First-principles data

zinc blende cadmium(II) sulfide, under biaxial strain of -1.2% in the (001) plane; WC; volume: 25 Å³/atom; vs experiment: unstrained CdS (F-43m): volume = 24.81 Å³/atom (diffraction)
trigonal AlBPSb (space group #156), under an applied pressure of 3 GPa; PBEsol+D3(BJ); mean electron mass: 0.26 m_e
tetragonal B2AsSb (space group #115), under biaxial strain of -0.75% in the (001) plane; LDA; volume: 15 Å³/atom
CuIr (space group P4/mmm); optB86b-vdW; bulk modulus: 239 GPa